DFT results

We ran r2SCAN+rVV10 on PbPt2I6 (space group I4/mcm) and found that its density is 6.80 g/cm3 and its E_coh is 2.95 eV per atom. When PbBiFeTiO6 (space group Imm2, #44) is calculated with r2SCAN+U, the density is 7.65 g/cm3 and the energy relative to competing phases is 19 meV/atom. When Fe2VO5 (space group C2/c) is calculated with HSE06, the calculated energy gap is 1.34 eV. When CsAgCl3 (space group I4/mmm) (no spin) is calculated with HSEsol, the calculated direct gap E_g^dir is 0.36 eV and the density is 4.16 g/cm3. When Sr2CaMoO6 (space group P21/c) is calculated with r2SCANh, the volume per atom is 13.7 Å^3/atom. Measurements on it find a volume of 13.79 Å³/atom (diffraction). When Mg3ZnS3Br2 (space group P3m1) (no spin) is calculated with r2SCAN+rVV10, the density is 3.49 g/cm3 and the E_coh is 3.60 eV per atom. We ran PBE on Ca2FeGaO6 (space group P21/c, #14) and found that its net magnetization is 0.00 Bohr magnetons per atom. We ran r2SCAN on CeCdF6 (space group P21/m, #11) (no spin) and found that its bulk elastic modulus is 69 GPa. When Gd2CuAgGe2 (space group Pmn21, #31) is calculated with r2SCAN, the heat of formation is -0.67 eV per atom. We ran an optimally tuned hybrid (PBE-based) on CsNa2BP2 (space group I4/mmm, #139) and found that its tuned SR EXX fraction is 28.8 % and its position variance ⟨r²⟩ − ⟨r⟩² of the tuning Wannier function is 3.31 Å². When CaNiSi2 (space group Cmcm, #63) is calculated with PBE, the density is 3.79 g/cm3, the energy relative to competing phases is -28 meV/atom, the E_coh is 4.54 eV per atom and the electronic DOS g(E_F) is 0.41 per eV per atom. We ran HSE06 on TlLuYF7 (space group Cmcm, #63) and found that its calculated direct gap E_g^dir is 6.64 eV. We ran r2SCAN on cuprite-type argentous oxide and found that its calculated direct gap E_g^dir is 0.24 eV. Experiment gives it a band gap of 1.2 eV (300 K). When FePdF5 (space group C2221, #20) is calculated with r2SCAN+U, the density is 4.77 g/cm3 and the energy relative to competing phases is 34 meV/atom. When Tl5Ag9Te6 (space group P312, #149) is calculated with PBE, the heat of formation is -0.11 eV per atom. When CaCo4As3 (space group P4/mmm) is calculated with r2SCAN, the heat of formation is -0.34 eV per atom. We ran r2SCAN+U on CoTiF8 (space group Cm, #8) and found that its heat of formation is -2.61 eV per atom. When a (100) slab of beta-brass (CuZn) is calculated with r2SCAN, the surface energy is 1.60 J m⁻². When TaNbBi2 (space group P21/m, #11) is calculated with PBE, the volume per atom is 25.7 Å^3/atom. We ran HSE06 on KCa(CO3)F (space group P-6m2) and found that its volume per atom is 14.5 Å^3/atom. In the lab, KCa(CO3)F (P-6m2) shows a volume of 14.32 Å³/atom (293 K, diffraction). We ran r2SCAN+rVV10 on CsRbI2 (space group R-3m, #166) and found that its volume per atom is 52.5 Å^3/atom. We ran PBE on orthorhombic silver gallium diselenide and found that its volume per atom is 25.8 Å^3/atom. Experiment gives AgGaSe2 (I-42d) a volume of 24.42 Å³/atom (diffraction). We ran r2SCAN on LiCa2Zn (space group Fm-3m, #225) and found that its ω_log (r2SCAN) is 12.1 meV, its London magnetic penetration depth of the defect-free crystal from r2SCAN is 48 nm, its ξ_clean (r²SCAN) is 5028 nm and its twice the first moment of the Eliashberg function α²F(ω) in r2SCAN is 106 meV². We ran HSE06 on Bi2ReO6F (space group Cc, #9) and found that its calculated direct gap E_g^dir is 3.73 eV.